Calculated properties

SrTeS3 in Pna2_1 / r2SCAN+rVV10 / bulk modulus 32 GPa
Sr3(BO3)2 in R-3c / r2SCAN+rVV10 / bulk modulus 86 GPa
Ag8Al7MoO16 in P-3m1 / r2SCAN / bulk modulus 168 GPa
Ba3FeNb2O9 in P-3m1 / r2SCAN / bulk modulus 144 GPa
ZnHfF6 in R-3 / r2SCAN+rVV10 / bulk modulus 25 GPa
Ca2Fe7O11 in C2/m / r2SCAN+U+rVV10 / bulk modulus 175 GPa
Ca2NiAlO5 in Ima2 / r2SCAN / bulk modulus 147 GPa
Ho5PdSb2 in Pnma / r2SCAN+rVV10 / bulk modulus 71 GPa
Hf3InN in Cmcm / PBEsol / bulk modulus 150 GPa
Zr3TaC4 in Pm-3m / r2SCAN / bulk modulus 257 GPa
Zr5Pb2C3 in R-3m / r2SCAN / bulk modulus 139 GPa
CaLaN4 in C2 / r2SCAN / bulk modulus 84 GPa
rock-salt CaSe in Fm-3m / r2SCAN+rVV10 / bulk modulus 54 GPa [observed: bulk modulus = 51 GPa (equation of state)]
ZrNi4As2 in P42/mnm / r2SCAN+rVV10 / bulk modulus 193 GPa
spinel Ag2MoO4 / r2SCAN / bulk modulus 84 GPa
Sc3SiSe2 in C2/c / r2SCAN / bulk modulus 84 GPa
half-Heusler TiPtSn in F-43m / r2SCAN / bulk modulus 151 GPa
Ti3Cd3O in Fd-3m / PBEsol / bulk modulus 122 GPa
HfMoP in P-62m / r2SCAN / bulk modulus 216 GPa
TiRh2 in Pnma / r2SCAN / bulk modulus 231 GPa
Ni7MnO16 in P-3m1 / r2SCAN+U+rVV10 / bulk modulus 83 GPa
BaCaSn2 in Amm2 / r2SCAN / bulk modulus 33 GPa
CaTi7Co16Ge8 in Fm-3m / r2SCAN / bulk modulus 184 GPa
Ba2Zn3Ga5 in P-4m2 / r2SCAN+rVV10 / bulk modulus 57 GPa